Computed values

Calculations on O<sub>6</sub>RuSr<sub>2</sub>Zr (No. 87) with DFT-PBEsol yield an atomic volume of 12.8 Å³ per atom.
With LAK, we obtain for Au2In6Sn (P-3m1) (P3m1 order with 33% unlike pairs) (remark: doubtful) a D(E) averaged from about 0.4 eV below to about 0.4 eV above E<sub>F</sub> of 0.304 states/eV per atom.
With DFT-PBEsol, we obtain for AuCl (No. 186) an atomic volume of 21.6 Å³ per atom.
With DFT-r2SCAN, we obtain for hcp Pd (P63/mmc) a Debye temperature Θ<sub>D</sub> from the average sound velocity of 219.8 K. Measurements on Pd (Fm-3m) find a Debye temperature of 274 K (compiled low-temperature limit).